At the DFT (PBEsol) level, Ag1 Bi2 Pd9 [P4/mmm] (at p = 2 GPa) shows a volume of 16.0 Å³/atom.

At the MACE-MPA-0 (machine-learned potential) level, Cu1 F6 Hf1 [R-3] shows a volume of 15.9 Å³/atom.

In the lab, TiRh (P4/mmm) shows a volume of 14.95 Å³/atom (diffraction). At the DFT (PBEsol) level, tetragonal TiRh shows a volume of 14.4 Å³/atom.

According to r2SCAN+D3(BJ), Se3 Ti1 [Cmcm] (biaxially strained by -1.2% in the (010) plane) has a volume of 21.4 Å³/atom.

According to PET-OMat-S (machine-learned potential), Fe1 In3 [P42/mnm] has a volume of 21.2 Å³/atom.

At the DFT (LDA) level, Au2 Mg1 S4 Si1 [I-42m] shows a volume of 20.5 Å³/atom.

At the PET-OMat-S (machine-learned potential) level, Fe7 Mn3 Ni3 Pd1 [P4mm] shows a volume of 11.3 Å³/atom.

According to BEEF-vdW, Cd2 Pd3 Sc1 [P4/mmm] has a volume of 18.2 Å³/atom.

At the DFT (PBEsol) level, Ca4 O5 S3 Sn2 [Pm] (biaxially strained by +1% in the (001) plane) shows a volume of 17.4 Å³/atom.

As measured, ZnPo (F-43m) has a volume of 31.39 Å³/atom (diffraction). According to DFT (r2SCAN), zincblende ZnPo has a volume of 31.6 Å³/atom.

At the DFT (PBEsol) level, PbFeC2O6 [R-3m] shows a volume of 11.6 Å³/atom.

At the PET-OMAD-S (machine-learned potential) level, Hg1 Na2 S1 Se3 Sn1 [Cm] shows a volume of 26.7 Å³/atom.

At the DFT (LDA) level, Ge3 Se2 Sn2 Te3 [C2/m] shows a volume of 25.6 Å³/atom.

As measured, C14H12Cl6Si2 (P-1) at ambient pressure has a volume of 13.78 Å³/atom (293 K, diffraction). According to PET-OMat-S+D3(BJ) (machine-learned potential), C14H12Cl6Si2 [P-1] (at p = 1 GPa) has a volume of 12.3 Å³/atom.

According to DFT (r2SCAN), Co1 Ni9 Pt2 [P-3m1] (biaxially strained by -1% in the (0001) plane) has a volume of 11.4 Å³/atom.

According to hybrid DFT (HSE06), C1 Si7 Sn4 [P3m1] has a volume of 23.1 Å³/atom.

According to DFT (PBEsol), Nb3 P4 Ta1 [Cm] has a volume of 15.5 Å³/atom.

At the PET-OMat-S (machine-learned potential) level, PdPtBi2O8 [P2/m] shows a volume of 13.4 Å³/atom.

According to r2SCAN+D3(BJ), HfZr2S5Te [P1] (+2% biaxial strain in the (001) plane) has a volume of 25.2 Å³/atom.

According to hybrid DFT (HSE06), Cu2MnHfS4 [I-42m] (+2% biaxial strain in the (010) plane) has a volume of 21.3 Å³/atom.

According to hybrid DFT (HSE06), Cd1 O3 Sr2 [I4/mmm] has a volume of 15.9 Å³/atom.

At the PET-OMat-S (machine-learned potential) level, Cu1 Ga2 In2 O8 Zn1 [Pm] (under uniaxial strain of -1% in the [010] direction) shows a volume of 12.1 Å³/atom.

According to DFT (PBEsol), Fe3 Mn1 [Pmmn] has a volume of 9.9 Å³/atom.

According to DFT (PBEsol), Pb1 Pd7 [Fm-3m] (at p = 4 GPa) has a volume of 15.1 Å³/atom.